Simulation summary

When GeZn2O3 (C2) (on the lattice of CdZn2O3) is calculated with GGA-PBE, the electron effective mass m* is 1.18 m_0.
We ran DFT-LDA on Li2InAs (P63/mmc) (at a pressure of 2 GPa) and found that its near-Fermi-level density of states (DOS, window half-width ≈ 0.2 eV) is 0.406 states/eV per atom.
When BaBiO2Cl (Cmcm) (-2% biaxial strain in the (001) plane) is calculated with PBE+D4, the reciprocal of the direction-averaged inverse hole effective mass is 2.250 m_0.
As measured, unstrained MoP (P-6m2) has a volume of 14.35 Å³/atom (diffraction). We ran r²SCAN on WC-type molybdenum phosphide ([0001] axis strained uniaxially by +0.8%) and found that its cell volume per atom is 15 A^3/atom.
When NbNO (I41md) (at a pressure of 8 GPa) is calculated with RPBE, the reciprocal of the direction-averaged inverse hole effective mass is 0.482 m_0.
We ran rigid-ion Morse (force field) on BaSc2TiO6 (R32) and found that its cell volume per atom is 13 A^3/atom.
We ran DFT-LDA on HfAlTaN3 (P3m1) and found that its computed bandgap energy is 0.0 eV.
When Ga4Sb3As (P-43m) is calculated with GGA-PBE (remark: doubtful), the near-Fermi-level density of states (DOS, window half-width ≈ 0.2 eV) is 0.025 states/eV per atom.
When TiPt7Si5Ge3 (Pm) is calculated with DFT-LDA, the ΔHf is -0.6 eV/atom.
We ran WC on HfZrTi2O8 (Pm) ([010] axis strained uniaxially by +1.5%) (remark: doubtful) and found that its reciprocal of the direction-averaged inverse hole effective mass is 6.293 m_0.
Experimentally, CoPb2TeO6 (P21/c) has an ordered moment of 2.43 μB (for Co, at 5 K, by neutron diffraction, on a powder). We ran GGA-PBEsol on CoPb2TeO6 (Fm-3m) (remark: not the ground state) and found that its near-Fermi-level density of states (DOS, window half-width ≈ 0.2 eV) is 0.731 states/eV per atom, its DOS spin polarization near EF is -98.34 % and its maximum site-projected spin moment is 2.515 μB.
When a 2D form of SnO2 (tin dioxide) is calculated with r²SCAN, the E_vac − E_CBM is 5.6 eV.